{"compound": "zirconium oxide ZrO2", "space_group": "P42/nmc", "system": "at 7.5 GPa", "method": "PBE", "remark": "doubtful", "reciprocal of the direction-averaged inverse hole effective mass [m_e]": 1.546}
{"compound": "MgZn3O4", "space_group": "R3m", "system": "-2% uniaxial strain along [1-100]", "method": "PBEsol", "remark": "doubtful: the differences between the cells may be largely numerical noise or rounding", "reciprocal of the direction-averaged inverse hole effective mass [m_e]": 0.558}
{"compound": "Si2CGe", "space_group": "R3m", "method": "PBE", "DOS(EF) [states/eV per atom]": 0.217, "mean Fermi speed [10⁵ m/s]": 7.153}
{"compound": "hexagonal MoP", "system": "-1.2% biaxial strain in the (0001) plane", "method": "PET-OMat-S (machine-learned potential)", "remark": "without LO-TO splitting", "top zone-centre optical mode [cm^-1]": 405, "experimental value": "unstrained MoP (P-6m2): highest zone-centre phonon 409 cm⁻¹ (single crystal, Raman at room temperature)"}
{"compound": "MgHgZnS3", "space_group": "P3m1", "system": "-2.4% biaxial strain in the (0001) plane, other dimensions held", "method": "LDA", "strain energy [meV per atom]": 12.88, "mean in-plane stress (negative in compression) [GPa]": -3.948}
{"compound": "Na2LuAgI6", "space_group": "Fm-3m", "method": "PBEsol", "reciprocal of the direction-averaged inverse hole effective mass [m_e]": 0.448}
{"compound": "B20 RuSi", "system": "+2% biaxial strain in the (001) plane", "method": "GW (G₀W₀@PBE)", "remark": "doubtful: the step to a band edge, which was taken from another method's bands, may not hold here", "computed band-gap energy [eV]": 0.23, "experimental value": "unstrained RuSi (P213): band gap 0.26 eV (electrical transport)"}
{"compound": "LiYInP2", "space_group": "Pmmm", "method": "PET-OMAD-S (machine-learned potential)", "volume per atom [Å³/atom]": 18.6}
{"compound": "AgCu2Al2 intermetallic", "space_group": "R3m", "method": "EAM (force field)", "volume per atom [Å³/atom]": 15.0}
{"compound": "InAl3P2As2", "space_group": "Pmm2", "method": "PBE0@PBE", "computed band-gap energy [eV]": 2.43}
{"compound": "tantalum tungsten selenide TaWSe4", "space_group": "P-6m2", "system": "+1% biaxial strain in the (0001) plane", "method": "rev-vdW-DF2", "electronic density of states near the Fermi level (within about 0.2 eV) [states/eV per atom]": 0.437, "strain energy [meV per atom]": 2.651, "mean in-plane stress (negative in compression) [GPa]": 2.052}
{"compound": "LaSc2BiO6", "space_group": "R32", "system": "on the lattice of LaTi2BiO6", "method": "PBEsol", "average nearest-neighbour interatomic distance [Å]": 2.081, "Sc-site bond length averaged over the 6 nearest neighbours [Å]": 2.030}
{"compound": "hafnium sulfide HfS3", "system": "ultrathin sheet", "method": "PBEsol", "E_vac − E_CBM [eV]": 4.91}
{"compound": "goethite (HFeO2)", "space_group": "Pnma", "system": "+3% biaxial strain in the (010) plane, other dimensions held", "method": "PBE", "computed direct gap Eg,dir [eV]": 0.449}
{"compound": "lead mercury tin telluride Pb2HgSn2Te5", "space_group": "P4mm", "system": "+2% biaxial strain in the (001) plane", "method": "PBEsol", "remark": "doubtful: the k-mesh, or the interpolation on it, may be too coarse", "electronic density of states near the Fermi level (within about 0.2 eV) [states/eV per atom]": 0.339, "strain energy [meV per atom]": 8.452, "mean in-plane stress (negative in compression) [GPa]": 2.111}
{"compound": "ordered Ga0.5In1.5O3", "space_group": "Cm", "method": "PBE", "mean first-shell distance at the In site [Å]": 2.189}